Simulation summary

[r²SCAN] Ag2Mg4La in #136, (310) surface: specific surface energy = 0.92 J/m²
[r²SCAN] CrY2O6 in #121: largest squared coupling factor of the longitudinal thickness mode = 3.2 %, maximum longitudinal piezoelectric stress coefficient = 0.80 C/m2, largest thin-film transverse piezoelectric coefficient e31,f = 2.09 C/m2, piezoelectric voltage coefficient g33 along the direction of its maximum = 245.3 mV m/N, hydrostatic piezoelectric coefficient dh = 0.0 pC/N
[Boltzmann equation in the hybrid HSE06] orthorhombic perovskite strontium zirconate in #62, temperature: 600: average lattice thermal conductivity at 600 K from the Boltzmann transport equation (HSE06) = 2.21 W/(m K), lattice contribution to the thermal conductivity at 600 K, minimized over direction (Boltzmann equation, HSE06 hybrid functional) = 2.17 W/(m K), max-to-min anisotropy ratio of the phonon thermal conductivity at 600 K from HSE06 BTE calculations = 1.03, mean relative phonon linewidth at 600 K (BTE, HSE06) = 7.34 %, off-diagonal fraction κOD/κL at 600 K from phonon Boltzmann transport at the HSE06 level = 34.30 %
[r²SCAN] AgLaOTe in #129: a-axis lattice thermal conductivity at 300 K (r2SCAN, phonon BTE) = 1.72 W/(m K), lattice thermal conductivity along the b axis at 300 K (BTE, r2SCAN) = 1.72 W/(m K), lattice contribution to the c-axis thermal conductivity at 300 K from Boltzmann transport theory at the r2SCAN level = 0.67 W/(m K), κ-weighted median phonon MFP (r2SCAN, BTE, 300 K) = 3.1 nm, directionally averaged lattice thermal conductivity κl at 300 K for a monoisotopic composition (Peierls–Boltzmann equation, r2SCAN) = 1.37 W/(m K), Γ_4ph/Γ_total of heat-carrying phonons at 300 K (r2SCAN, BTE) = 13.4 %
[DD-r²SCANH with spin-orbit coupling] KAlTe2 in I4/mcm: calculated band-gap energy = 2.81 eV
[r²SCAN+rVV10] In2Zn3Te6 in #146: average volume per atom = 31.5 Å³ per atom
[r²SCAN] LiLa2RuO6 in P21/c: average volume per atom = 12.3 Å³ per atom [experiment: volume 12.20 Å³/atom (diffraction)]
[r²SCAN+rVV10] chalcopyrite zinc silicon arsenide, (101) surface: specific surface energy = 0.99 J/m²